Computed values

DFT (PBE) gives ZrPdSn (F-43m) a calculated minimum direct band gap of 1.030 eV.

revTPSS predicts that the (001) surface of SnS2 (Fd-3m) (10.4 Å film) has a calculated minimum direct band gap of 1.050 eV. As measured, bulk SnS2 (P-3m1) has a smallest direct gap of 2.88 eV (optical measurement).

PBE0@PBE gives an ordered Mg₀.₅Zn₀.₅O(100) slab (Pmn2₁) (t_film = 5.0 Å) a calculated minimum direct band gap of 4.711 eV. In experiments on Mg0.5Zn0.5O (alloy, P63mc), the band gap is 4.5 eV (film).

DFT (PBEsol) gives the (010) surface of Ca2SnO4 (Pbam) (14.5 Å film) a calculated minimum direct band gap of 2.761 eV. As measured, bulk Ca2SnO4 (Pbam) has a band gap of 5.05 eV.